formula	symmetry	system	functional	remark	result	lab value
SnSi3	P-4m2	-	PBEsol	-	lowest optical phonon at the zone centre (negative if imaginary) 88.47 cm⁻¹	-
platinum dialuminide	I4/mcm	-	PBE	-	density 8.382 g/cm³; mean distance to the nearest neighbour 2.646 Å; lattice constant a 6.077 Å; lattice constant c 5.343 Å; mean distance from the Al site to its 15 nearest neighbours 3.043 Å	PtAl2 (Fm-3m): density = 7.963 g/cm³ (X-ray)
CaHgOS	P6_3mc	(0001) plane strained biaxially by -0.8%	r²SCAN	-	volume 19.7 Å³ per atom	-
NaLi2H3	P-3m1	+1% uniaxial strain along [11-20]	HSE06	-	theoretical band gap 4.80 eV	-
In2PO5	P-1	-1% biaxial strain in the (001) plane	PBEsol	-	electron effective mass 0.62 electron masses	-
bcc nickel	-	-	PBEsol	-	density 9.320 g/cm³; mean distance to the nearest neighbour 2.386 Å; lattice constant a 2.755 Å; mean distance from the Ni site to its 8 nearest neighbours 2.386 Å	Ni (Im-3m): a = 2.82 Å (film, 3.5 nm, grazing-angle XRD); Ni (phase not stated): density = 8950 kg/m³ (100 K)
Y2ScInN4	P2/m	-0.5% biaxial strain in the (010) plane	PBEsol	without LO-TO splitting	highest zone-center phonon 577 cm⁻¹	-
CuMnO2	P4/mmm	-	PBEsol	-	density of states within about 0.4 eV of the Fermi level 0.344 states/eV per atom; largest spin moment on one atom 3.704 μB	CuMnO2 (triclinic, magnetically ordered, P-1): ordered moment = 3.05 μB (powder, for Mn, earlier neutron diffraction)